{"formula": "hexagonal yttrium oxide", "sg": "P-3m1", "experiment": "Y2O3 (Ia-3): static permittivity = 15 (approximate value)", "xc": "r2SCAN", "ε(0)": 18.7}
{"formula": "LaCa2SbO6", "sg": "P2_1/c", "xc": "r2SCANh", "ε(0)": 31.1}
{"formula": "h-yttrium indium oxide", "experiment": "static permittivity = 10 (hexagonal, 298 K, impedance analysis)", "xc": "r2SCAN", "ε(0)": 12.6}
{"formula": "scandium aluminate perovskite", "sg": "Pnma", "xc": "HSE06", "ε(0)": 18.2}
{"formula": "BaTa2O6", "sg": "Pbam", "experiment": "BaTa2O6 (phase not stated): static permittivity = 22 (film)", "xc": "r2SCAN", "ε(0)": 41.9}
{"formula": "ZrTe2O6", "sg": "P2_1", "xc": "r2SCAN", "ε(0)": 12.1}
{"formula": "HfSc2O5", "sg": "Cmc2_1", "xc": "r2SCAN", "ε(0)": 12.6}
{"formula": "ZrScLaSrO6", "sg": "Pc", "xc": "r2SCAN", "ε(0)": 29.6}
{"formula": "Gd2ScGaO6", "sg": "P21/c", "xc": "HSE06", "ε(0)": 22.3}
{"formula": "lanthanum tantalate (LaTaO4)", "sg": "P2/c", "experiment": "LaTaO4 (monoclinic P21/c): static permittivity = 21.2 (ceramic, 300 K, infrared reflectivity fit)", "xc": "HSE06", "ε(0)": 16.4}
{"formula": "HfCa6O8", "sg": "Fm-3m", "xc": "HSE06", "ε(0)": 12.4}
{"formula": "ZnBa3O4", "sg": "R-3c", "xc": "r2SCAN", "ε(0)": 23.0}
{"formula": "Ta7Y3O22", "sg": "P321", "xc": "HSE06", "ε(0)": 27.2}
{"formula": "orthorhombic perovskite gadolinium orthogallate", "xc": "HSE06", "ε(0)": 20.4}